DFT results

MgSnAt<sub>4</sub>, point defect V<sub>Sn</sub>[0] in a sheet, cell size N<sub>atoms</sub> = 36 by HSE06 hybrid DFT -> theoretical width of the largest electronic gap close to E<sub>F</sub> 2.324 eV
Sc3AlO6 [C2/m] by HSE06 hybrid DFT -> theoretical width of the largest electronic gap close to E<sub>F</sub> 4.965 eV, theoretical E<sub>LUMO</sub> − E<sub>HOMO</sub> 4.965 eV
Rb<sub>2</sub>KAu<sub>3</sub>Bi<sub>2</sub> [No. 166], point defect Au<sub>i</sub>[0], cell size N<sub>atoms</sub> = 32 by r2SCAN meta-GGA -> theoretical width of the largest electronic gap close to E<sub>F</sub> 0.218 eV, theoretical E<sub>LUMO</sub> − E<sub>HOMO</sub> 0.000 eV
GaSe [No. 187], point defect Na<sub>Ga</sub> (site 1 of 2), 1/16 substitution by optB88-vdW -> theoretical width of the largest electronic gap close to E<sub>F</sub> 0.337 eV, theoretical E<sub>LUMO</sub> − E<sub>HOMO</sub> 0.337 eV; vs expt.: undoped GaSe (layered bulk, P-6m2): band gap = 2.1 eV (photoluminescence)